First-principles data

[hybrid DFT (HSE06)] CuGaSi2As4 (I-4): computed min. direct gap = 1.29 eV, mass density = 4.80 g/cm³, E_compound − E_competing phases = -16 meV per atom
[DFT (r2SCAN)] palladium bismuth telluride Pd3Bi5Te (P3m1): Allen-Dynes logarithmic average frequency ωln calculated with the r2SCAN functional = 8.3 meV, λL (clean limit, r2SCAN) = 44 nm, clean-limit coherence length (r2SCAN) = 2105 nm, r2SCAN-calculated λ × mean-squared phonon energy = 43 meV²
[DFT (r2SCAN)] NiP4Si3 (Cm): enthalpy of formation = -0.14 eV per atom
[hybrid DFT (HSE06)] Y2SnTe4 (P4/mmm): computed Eg = 0.00 eV
[r2SCAN+rVV10] strontium lead sulfide Sr3PbS4 (Pm-3m): conduction-band effective mass = 0.24 mₑ
[hybrid DFT (HSE06)] In2Ta4O11 (R-3c): computed Eg = 1.59 eV
[r2SCAN+U] CaCo5O10 (C2/c), temperature: 300 (remark: without scattering by spins): largest principal value of the r2SCAN+U BTE lattice thermal conductivity tensor at room temperature = 39.61 W/m·K, average lattice thermal conductivity of the isotopically pure crystal at room temperature (BTE, r2SCAN+U) = 22.51 W/m·K, lattice thermal conductivity along the a axis at room temperature from the Boltzmann transport equation with r2SCAN+U = 3.25 W/m·K, b-axis lattice thermal conductivity κl at room temperature from Boltzmann transport theory at the r²SCAN+U level = 24.96 W/m·K, phonon thermal conductivity in the c direction at room temperature from the BTE with r2SCAN+U force constants = 39.61 W/m·K
[r2SCAN+rVV10] BFS (P6_3mc): B0 = 44 GPa
[r2SCANh] BBe2LiO4 (Pc): computed min. direct gap = 9.19 eV, mass density = 2.99 g/cm³, E_compound − E_competing phases = 41 meV per atom
[DFT (r2SCAN)] Al2CoIrRu2Ti2 (R3m): cell volume per atom = 13.4 A^3/atom
[r2SCAN, at 300 K with vibrations] alpha-B3O6Tb: equilibrium volume at room temperature (r2SCAN + phonons) = 9.72 A^3/atom; vs observed: volume = 9.72 Å³/atom (293 K, diffraction)
[r2SCAN+U] NaPb2Mg2V3O12 (I41/acd): enthalpy of formation = -2.41 eV per atom
[DFT (r2SCAN)] CuSbTe2 (P3m1): enthalpy of formation = -0.07 eV per atom
[HSEsol] thallium mercury gallium chloride Tl2Hg4GaCl9 (P-1): static k value = 10.8
[r2SCAN+U] AlB2O6W (R-3): G-modulus = 115 GPa, E = 293 GPa
[DFT (r2SCAN)] Bi2Ga3In2O11Sn (10-10) surface (P3m1) (remark: perhaps lowered by a distortion): surface energy σ = 0.38 J m-2
[DFT (r2SCAN)] CdCs4Ga12P4Sb6 (R-3): G-modulus = 36 GPa, E = 86 GPa
[DFT-PBEsol] GeNi2Sb (P-6m2): computed Eg = 0.00 eV
[hybrid DFT (HSE06)] GeO2 (Pbcn): magnetic moment = 0.00 μB/atom
[r2SCAN+D4] As2HfS2Si2 (P-3m1): B0 = 35 GPa
[hybrid DFT (HSE06)] LaTa7O19 (P1): enthalpy of formation = -3.03 eV per atom
[the Boltzmann equation for a metal (r2SCAN, scaled by Ziman's formula, with PBEsol's spin-orbit correction)] ordered Hf0.75Zr0.25N (P6_3/mmc): Ziman resistivity ρe-ph at T = 77 K (r²SCAN plus SOC correction, if any) = 6.60 uOhm cm
[DFT (r2SCAN)] Chevrel-phase MgMo3Se4 (P-1): B0 = 59 GPa
[r2SCAN+rVV10] calcium silver telluride CaAg2Te2 (P-3m1): B0 = 49 GPa